Compound	Symmetry	Case	Method	Remark	Result	observed
MnCu$_2$In	Fm$\bar{3}$m	-	DFT (r2SCAN)	-	density of electronic states g(E) within roughly 0.2 eV on either side of the Fermi level 0.325 states/eV per atom; average v$_F$ 8.434 10⁵ m/s; degree of spin polarisation around E$_F$ -19.70 %; maximum local spin moment 3.878 Bohr magnetons	-
Zr$_2$FeSe$_2$S$_2$	Cm	(001) plane strained biaxially by -0.5%	DFT (PBE)	-	a 13.88 Å; cell length b 3.706 Å; c 6.478 Å; density ρ 5.123 g cm⁻³; mean nearest-neighbour (NN) spacing 2.411 Å; min. Fe–1NN distance 2.219 Å	-
TaNb5Mo6Al4	C2	-2.4% biaxial strain in the (001) plane	SevenNet-l3i5 (machine-learned potential)	-	energy relative to the unstrained structure 22.54 meV atom⁻¹; mean in-plane normal stress in the tension-positive convention -9.434 GPa	-
MnFePtNi	Pmmm	-1% biaxial strain in the (100) plane	revPBE	not the ground state	density of electronic states g(E) within roughly 0.2 eV on either side of the Fermi level 1.158 states/eV per atom; degree of spin polarisation around E$_F$ 11.10 %; maximum local spin moment 2.937 Bohr magnetons	-
CoNi2B3	Amm2	-	PET-OMat-S (machine-learned potential)	-	E$_f$ -0.27 eV atom⁻¹	-
CdZn5S4Se2	P3m1	-	MACE-MPA-0+D3(BJ) (machine-learned potential)	without LO-TO splitting	highest-frequency Γ mode without LO–TO splitting 335 cm^-1	-
WMoO$_6$	-	nanosheet, isotropic in-plane strain of +2%	DFT (r2SCAN)	-	hole conductivity effective mass (directional harmonic mean) 1.209 m_0; energy relative to the unstrained structure 8.090 meV atom⁻¹; average in-plane stress (tensile positive) 3.714 N/m	-
RbKAl2Br8	Cmmm	-	DFT (PBEsol)	-	electron band mass 0.33 m_0	-
Pt6Ge2Si	P-62m	+2% uniaxial strain along [1-100]	DFT (PBEsol)	-	density of electronic states g(E) within roughly 0.2 eV on either side of the Fermi level 0.204 states/eV per atom	-
MgZnO2	I41/amd	+0.5% uniaxial strain along [100]	rigid-ion Morse (force field)	-	energy relative to the unstrained structure 0.172 meV atom⁻¹; uniaxial stress (+ tensile, − compressive) 1.177 GPa	-
SiGe	P-6m2	-	DFT (PBEsol)	-	theoretical energy gap 0.34 eV	Si0.5Ge0.5 (alloy, amorphous): optical gap = 1.43 eV (film, hydrogenated a-Si,Ge:H, about 50 at.% Ge, magnetron sputtered, Tauc plot)
InGaAs$_2$	P3m1	(0001) biaxial strain, ε$_∥$ = -1.5%, ε$_⊥$ = 0	PET-OMat-S (machine-learned potential)	-	energy relative to the unstrained structure 4.940 meV atom⁻¹; mean in-plane normal stress in the tension-positive convention -2.083 GPa	-
Ca2ZrPbO6	P4/mmm	-	DFT (PBEsol)	-	theoretical direct band gap 1.552 eV	-
MoReS$_4$	-	nanosheet	DFT (r2SCAN)	-	E$_{vac}$ − E$_F$ 4.65 eV	-
ZrBr (zirconium monobromide)	R$\bar{3}$m	keeping the ZrCl lattice	PBE+D3(BJ)	-	mean nearest-neighbour (NN) spacing 2.718 Å; mean distance between the bromine site and the 3 closest atoms 2.718 Å	-
Pb$_5$STe$_4$	I4/mmm	-	GFN1-xTB (tight binding)	-	cell volume per atom 28.7 Å^3/atom	-
MgIn3	Pm-3m	-	SCAN	doubtful: it includes the strain energy of another functional's geometry	E$_f$ -0.10 eV atom⁻¹	-
Fe (iron)	Fm$\bar{3}$m	-	SCAN	doubtful	cell volume per atom 11.9 Å^3/atom	volume = 11.58 Å³/atom (diffraction)
hexagonal boron nitride	-	+2% uniaxial deformation along [0001]	GLLB-SC	doubtful	hole conductivity effective mass (directional harmonic mean) 1.461 m_0	-
Cd$_5$S$_4$Se	I4/mmm	-	PET-OMat-S (machine-learned potential)	-	lowest zone-centre optic mode frequency (negative when imaginary) 36.34 cm^-1	-
KScHf$_2$O$_6$	Amm2	-	DFT (PBE)	doubtful	electron band mass 2.12 m_0	-
YSc$_3$AlInAs$_6$	Pmm2	-	SevenNet-l3i5 (machine-learned potential)	without LO-TO splitting	highest-frequency Γ mode without LO–TO splitting 249 cm^-1	-
La$_2$GeBr$_2$	R$\bar{3}$m	-	rev-vdW-DF2	-	lowest zone-centre optic mode frequency (negative when imaginary) 65.79 cm^-1	-
cubic perovskite lead metastannate	-	-	PET-OMat-S (machine-learned potential)	-	aggregate compressional wave velocity V$_P$ 5.316 km/s; transverse elastic wave velocity in the polycrystal 2.993 km/s; Θ$_D$ (elastic) 410.7 K	-
Pb$_2$ZrTiO$_6$ (PZT 50/50)	Amm2	-	DFT (PBEsol)	-	a 7.934 Å; cell length b 5.771 Å; c 5.939 Å; density ρ 7.933 g cm⁻³; mean nearest-neighbour (NN) spacing 2.013 Å	-
ScAlO3	-	sheet	DFT (PBEsol)	-	mean nearest-neighbour (NN) spacing 1.901 Å; thickness t measured between outermost atomic centres 4.471 Å; a 3.111 Å; mean distance between the scandium site and the 4 closest atoms 1.927 Å	-
tetragonal hafnium oxide	-	P = 2 GPa	RPBE	-	theoretical energy gap 4.82 eV	HfO2 (phase not stated): band gap = 5.6 eV (approximate, gate dielectric)
Li$_2$MnF$_6$ (lithium hexafluoromanganate(IV))	P4$_2$/mnm	-	DFT (r2SCAN)	-	second-order elastic constant C$_{44}$ 33.48 GPa; maximum local spin moment 2.440 Bohr magnetons; Poisson's ratio (Hill) 0.263; aggregate compressional wave velocity V$_P$ 5.542 km/s; transverse elastic wave velocity in the polycrystal 3.144 km/s; Θ$_D$ (elastic) 481.6 K	-
ThCo$_2$	P6/mmm	-	PET-OMat-S (machine-learned potential)	-	lowest zone-centre optic mode frequency (negative when imaginary) 87.19 cm^-1	-
V$_2$Sn$_3$S$_8$Se$_2$	P3m1	(0001) plane strained biaxially by -1.5%	PBE+D3(BJ)	-	ε$_{zz}$ (z normal to the (0001) plane) 1.630 %	-
TaAsCl	-	nanosheet	AM05	-	density of electronic states g(E) within roughly 0.2 eV on either side of the Fermi level 0.486 states/eV per atom	-
β-molybdenum digermanide	-	(001) plane strained biaxially by -1%	PET-MAD-S 1.6 (machine-learned potential)	without LO-TO splitting	highest-frequency Γ mode without LO–TO splitting 252 cm^-1	-